First-principles data

compound, symmetry, method, calculated bandgap energy [eV], measured
V₂₆Pa, Im-3m, r2SCAN meta-GGA, 0.0, -
Ca₄BaTe₅, R-3m, r2SCAN+rVV10, 1.5, -
Hf₃N₄, C2/c, r2SCAN meta-GGA, 1.5, "Hf3N4 (I-43d): band gap = 1.8 eV (at an unstated temperature, by x-ray absorption and emission)"
InAuS₂, R-3m, HSE06 hybrid DFT, 1.8, -
TiCa₄N₄, P-43m, HSEsol, 2.6, -
Sn₄HgMg₃As₈, P-4, r2SCANh, 0.9, -
Al₇Gd₄Ca₂Si₃O₂₃N, C2, HSE06 hybrid DFT, 4.4, -
Ag15Al16RhSe24S8, P1, r2SCANh, 2.1, -
Hf₃Sc₂KB₈O₂, R-3m, r2SCAN meta-GGA, 0.0, -
Bi₁₅GdTe₁₅Se₁₆S, P1, HSE06 hybrid DFT, 0.5, -
ThCeO₄, P-3m1, r2SCAN+rVV10, 1.9, -
Na3Zn4InF12, R3, HSE06 hybrid DFT, 4.7, -
UTlCs₂Cl₆, P2₁/c, HSE06 hybrid DFT, 2.8, -
Be₇Cu₁₆KSi₈Te₃₁Br, Cm, HSEsol, 0.9, -
Cs2Ge2Se5, P-43m, HSE06 hybrid DFT, 2.9, -
GeSi13C14, P3, HSE06 hybrid DFT, 3.2, -